Formula	Space group	System	measured	Theory	Remark	Result
W3Co2Al	P-1	-	-	r2SCAN	the magnetic order is undecided	net moment 0.36 μB/atom
La2BeAlGeSi	P63mc	(0001) surface	-	r2SCAN	-	surface energy 1.37 J/m2
(1 0 1)-oriented LiCaCuGeSe4 surface	I-4, #82	-	-	r2SCAN	-	surface energy 0.36 J/m2
BaVC	P4/nmm, #129	-	-	r2SCAN	-	volume 22.7 Å³/atom
InZrRuO6	P312, #149	-	-	r2SCAN+U	-	shear modulus 91 GPa; Young's modulus 237 GPa
Co2B	Cmcm, #63	-	Co2B (I4/mcm): saturation moment per atom = 0.5222 μB (single crystal, easy-axis spontaneous magnetization from Arrott-Belov plots)	r2SCAN	the magnetic order is undecided	net moment 0.89 μB/atom
Zr3Se5	P3m1, #156	-	-	r2SCAN+rVV10	-	net moment 0.00 μB/atom
Zn2OSe	P4/nmm, #129	-	-	r2SCAN+rVV10	-	calculated least direct gap 1.53 eV
wurtzite CdO	P63mc, #186	-	-	the relaxation of a second structure type (r2SCAN)	-	calculated functional's gap in the rock-salt form 0.10 eV
Mg2Al4ZrSiN8	Pm, #6	-	-	r2SCAN	-	net moment 0.00 μB/atom
TiNbAsSe	Pmc21	-	-	PBEsol	-	energy of formation -0.91 eV/atom
NdMo2O7	P42/mnm, #136	-	-	r2SCAN	-	density 5.80 g/cm³; energy above competing phases 84 meV/atom; states at Fermi level 0.12 per eV per atom
BiAsS3	P-3m1, #164	-	-	r2SCAN+rVV10	-	calculated least direct gap 0.99 eV
SbB2O2F5	P1	-	-	r2SCAN+rVV10	-	volume 13.2 Å³/atom
Hf6Zr2C	R3m, #160	-	-	r2SCAN	-	net moment 0.00 μB/atom
Fe4GaS8	F-43m, #216	-	-	PBEsol	-	energy of formation -0.53 eV/atom
AlNO4	C2	-	-	r2SCAN+rVV10	-	net moment 0.00 μB/atom
NaMgSb	F-43m, #216	-	-	HSE06	-	calculated band gap 1.78 eV
Be3SiO4	C222, #21	-	-	r2SCAN	-	volume 8.5 Å³/atom
LaAg3SnO5	P1, #1	-	-	r2SCAN+rVV10	-	density 7.30 g/cm³; energy above competing phases 45 meV/atom; cohesive energy 4.76 eV/atom
CuCoInO4	P4122, #91	-	-	r2SCAN+U	-	energy of formation -1.29 eV/atom
K2NaLiNb4O8	P3m1, #156	-	-	r2SCAN+rVV10	-	energy of formation -2.50 eV/atom
Mn2C	Pnnm, #58	double counting: fixed, bands: r2scan, kelvin: 600	-	r2SCAN+DMFT at 600 K with a fixed double counting	-	magnetic ions' share of the states at the poorer edge of the gap by DMFT, taken as 0 if there is no gap or a wide band sets it 0.00 %
YVSi	Pnma, #62	-	-	r2SCAN	-	largest atomic moment 2.05 μB; magnetisation 0.00 T; lead of parallel spins over the best other order -214 meV per magnetic atom